Lattice constant c, by material and method

BaGe2As2 (P42mc): calculated: HSE 8.7 Å; r²SCAN 8.707 Å | experiment: 8.664 Å (single crystal, X-ray diffraction)
EuSe2 (I4/mcm): calculated: DFT-LDA 7.392 Å; GGA-PBE 7.697 Å; GGA-PBEsol 7.497 Å; HSE 7.902 Å; optB88-vdW 7.634 Å; revPBE 7.838 Å; r²SCAN 7.67 Å; PBE0 7.894 Å | experiment: 7.859 Å (tetragonal, single crystal, 273 K, single-crystal X-ray diffraction)
K2RhF6 (P-3m1): calculated: r²SCAN 4.61 Å; GGA-PBEsol 4.648 Å | experiment: 4.65 Å
Ba2Hg (I4/mmm): calculated: r²SCAN 15.38 Å | experiment: 15.19 Å (diffraction)
ThCr2Si2-type LaCo2P2: calculated: GGA-PBEsol 11.08 Å; GGA-PBE 11.17 Å; r²SCAN 11.02 Å | experiment: 11.041 Å (tetragonal layered ThCr2Si2-type, powder, diffraction); 11.04 Å (ThCr2Si2-type, uncollapsed tetragonal, single crystal, X-ray diffraction); 10.998 Å (20 K, variable-temperature powder X-ray diffraction)
ZnMnO3 (R-3): calculated: GGA-PBEsol 13.73 Å; PBE+U 13.96 Å; r²SCAN 13.76 Å | experiment: 13.8 Å (trigonal); 13.785 Å (powder neutron diffraction); 13.788 Å (295 K)
FeS (P63/mmc): calculated: GGA-PBE 5.095 Å | experiment: 5.68 Å (diffraction)
HfPdGa (P-62c): calculated: r²SCAN 6.908 Å | experiment: 6.894 Å (X-ray diffraction)
TaGe2 (P6222): calculated: GGA-PBEsol 6.738 Å; r²SCAN 6.742 Å; GGA-PBE 6.803 Å | experiment: 6.73 Å (diffraction)
Ta2Si (I4/mcm): calculated: r²SCAN 5.048 Å; DFT-LDA 5.009 Å; GGA-PBEsol 5.039 Å; GGA-PBE 5.083 Å | experiment: 5.04 Å (CuAl2 type); 5.039 Å (Al2Cu type, tetragonal); 5 Å (tetragonal)
ZnPtF6 (R-3): calculated: GGA-PBEsol 13.73 Å; r²SCAN 13.79 Å; GGA-PBE 13.86 Å | experiment: 13.83 Å (LiSbF6 type, powder)
MoWC2 (P63/mmc): calculated: r²SCAN 11.36 Å; GGA-PBEsol 11.34 Å | experiment: 11.372 Å (hexagonal P6_3/mmc, ceramic, X-ray diffraction)
ZrMn6Ge6 (P6/mmm): calculated: GGA-PBE 8.136 Å; GGA-PBEsol 8.01 Å | experiment: 8.104 Å (diffraction); 8.126 Å (powder, X-ray diffraction)
Mn4Nb2O9 (P-3c1): calculated: r²SCAN 14.29 Å; GGA-PBE 14.45 Å; DFT-LDA 14.13 Å; r²SCANh 14.27 Å; PBE0 14.31 Å; HSEsol 14.17 Å; r²SCAN0 14.24 Å; GGA-PBEsol 14.25 Å | experiment: 14.32 Å (diffraction); 14.322 Å (powder, 295 K, X-ray diffraction); 14.168 Å (diffraction)
CrRh2Sn (I4/mmm): calculated: GGA-PBEsol 7.244 Å; r²SCAN 7.18 Å | experiment: 7.16 Å; 7.291 Å (tetragonally distorted Heusler)
CeRh2Si2 (I4/mmm): calculated: GGA-PBEsol 10.03 Å | experiment: 10.18 Å (ThCr2Si2-type tetragonal, literature value)